{"compound": "InGa₂P₃", "space_group": "C222, no. 21", "method": "PBEsol", "atomic volume [Å3/atom]": 22}
{"compound": "ordered Cs₀.₅Rb₀.₅CN", "space_group": "Pmm2, no. 25", "method": "PBEsol", "calculated energy band gap [eV]": 4.8}
{"compound": "Ti₂WB₆", "space_group": "R3̄m, no. 166", "method": "AM05", "atomic volume [Å3/atom]": 8}
{"compound": "Rb₂AuI", "space_group": "P4/mmm, no. 123", "method": "BEEF-vdW", "Debye temperature (elastic) [K]": 112.0}
{"compound": "Mg4HfSnO8", "space_group": "F-43m", "method": "PET-OMat-S (machine-learned potential)", "bulk modulus B_0 [GPa]": 149}
{"compound": "BeCdZn2O4", "space_group": "R3m", "method": "r²SCAN", "formation energy from the elements [eV per atom]": -1.7}
{"compound": "InP", "system": "(110)-plane biaxial strain: +1%", "method": "r²SCAN", "atomic volume [Å3/atom]": 26, "experiment": "unstrained InP (F-43m): volume 25.27 Å³/atom (diffraction)"}
{"compound": "MnFe2ZnN", "space_group": "P4/mmm", "system": "-1% biaxial strain in the (110) plane", "method": "r²SCAN", "calculated energy band gap [eV]": 0.0}
{"compound": "hexagonal Na3Sb", "space_group": "P63/mmc", "method": "r²SCAN", "atomic volume [Å3/atom]": 29, "experiment": "volume 29.48 Å³/atom (diffraction)"}
{"compound": "CaZnGa₂Al", "space_group": "I4̄m2, no. 119", "system": "(001)-plane biaxial strain: +1.5%", "method": "PET-OMAD-S (machine-learned potential)", "softest optical mode frequency at q = 0 (negative if unstable) [cm^-1]": 67.67}
{"compound": "BeCdHg₃Te₅", "space_group": "P1, no. 1", "method": "HSE06", "formation energy from the elements [eV per atom]": -0.4}
{"compound": "K₃TlBr₄", "space_group": "Pm3̄m, no. 221", "method": "PBEsol", "formation energy from the elements [eV per atom]": -1.6}
{"compound": "Heusler FeCo₂Ge", "space_group": "Fm3̄m, no. 225", "method": "SevenNet-0 (machine-learned potential)", "softest optical mode frequency at q = 0 (negative if unstable) [cm^-1]": 71.75}
{"compound": "Ti₃Ga", "space_group": "Pm3̄n, no. 223", "method": "PET-OMAD-S (machine-learned potential)", "speed of sound (longitudinal, polycrystalline) [km/s]": 5.654, "polycrystalline shear wave velocity [km/s]": 3.031, "Debye temperature (elastic) [K]": 403.4, "experiment": "Ti3Ga (P63/mmc): Debye temperature 430 K (polycrystal, calorimetric, specific heat)"}
{"compound": "Nb₅Ta₂", "space_group": "R3̄m, no. 166", "method": "PBEsol", "softest optical mode frequency at q = 0 (negative if unstable) [cm^-1]": 86.46, "300 K lattice-scattering resistivity in the basal plane [uOhm cm]": 19.00, "c-axis resistivity due to electron-phonon scattering at 300 K [uOhm cm]": 19.88, "EPC constant λ": 1.173, "electron mean free path λ (300 K) [nm]": 2.732}
{"compound": "Ni2In3", "space_group": "P-3m1", "system": "-0.8% uniaxial strain along [11-20]", "method": "r²SCAN", "calculated energy band gap [eV]": 0.0}